When Pb₂SrZr₃O₉ (space group P4/mmm) is calculated with PBE, the ΔHf is -2.70 eV/atom.
We ran r2SCAN on Ta3AlC2 (space group P63/mmc) (+2.4% biaxial strain in the (0001) plane) and found that its (0001) out-of-plane strain is -1.810 %.
We ran PBE on Hg3Bi2 (space group Pn-3m) and found that its ΔHf is 0.22 eV/atom.
We ran PBEsol on calcite calcium carbonate (space group R-3c) (+0.8% biaxial strain in the (0001) plane) and found that its reciprocal of the direction-averaged inverse hole effective mass is 2.496 m_0, its E_strain is 0.575 meV per atom and its mean in-plane stress (negative in compression) is 1.095 GPa.
We ran PBEsol on PtPdNiSi₆ (space group Imm2) and found that its ΔHf is -0.40 eV/atom.
We ran PBE on SnZnO₂ (space group R3m) and found that its cell volume per atom is 16.3 Å^3/atom.
When BaIn₂ (space group P4/nmm) (-4.5% uniaxial strain along [110]) is calculated with RPBE (remark: doubtful), the E_strain is 10.00 meV per atom.
We ran PBE on ordered ZnSe₀.₅Te₀.₅ (space group P3m1) and found that its minimum optical phonon frequency ω_min at the Γ point (imaginary modes negative) is 44.86 cm^-1.
We ran TPSS on rock-salt hafnium nitride (space group Fm-3m) (remark: without LO-TO splitting) and found that its top zone-centre optical mode is 508 cm^-1.
When a two-dimensional structure of ordered NbS₁.₅Se₀.₅ is calculated with r2SCAN, the electronic DOS in a window of about ±0.2 eV centered on the Fermi energy is 0.702 states/eV per atom.
We ran PET-OMAD-S (machine-learned potential) on Y₂Sc₃N₅ (space group R-3m) (-2% uniaxial strain along [0001]) and found that its E_strain is 5.457 meV per atom and its longitudinal stress in uniaxial tension (+) or compression (−) is -6.884 GPa.
We ran PBEsol on Ni₂Cu₃Al₃ (space group P4mm) (at 15 GPa) and found that its unit-cell edge length a is 2.965 angstrom, its lattice constant c is 10.24 angstrom, its calculated density is 7.175 g/cm³, its average nearest-neighbour interatomic distance is 2.401 angstrom, its minimum distance from Al to its nearest neighbors is 2.347 angstrom and its longest Al–neighbour distance in the first coordination sphere is 2.965 angstrom.
We ran PBE+D3(BJ) on WVS4 (space group P-6m2) and found that its ΔHf is -0.97 eV/atom.
We ran MACE-MPA-0+D3(BJ) (machine-learned potential) on beta-gallium(II) sulfide (space group P6₃/mmc) (-1.5% biaxial strain in the (0001) plane) and found that its E_strain is 4.793 meV per atom and its mean in-plane stress (negative in compression) is -2.428 GPa.
In experiments on Rb2TeCl6 (Fm-3m), the volume is 29.66 Å³/atom (diffraction). We ran PBEsol on vacancy-ordered double perovskite rubidium hexachlorotellurate (space group Fm-3m) and found that its cell volume per atom is 29.5 Å^3/atom.
When Mo₂CoNiSi₂ (space group R-3m) is calculated with LDA (remark: doubtful: it includes the strain energy of another functional's geometry), the ΔHf is 0.05 eV/atom.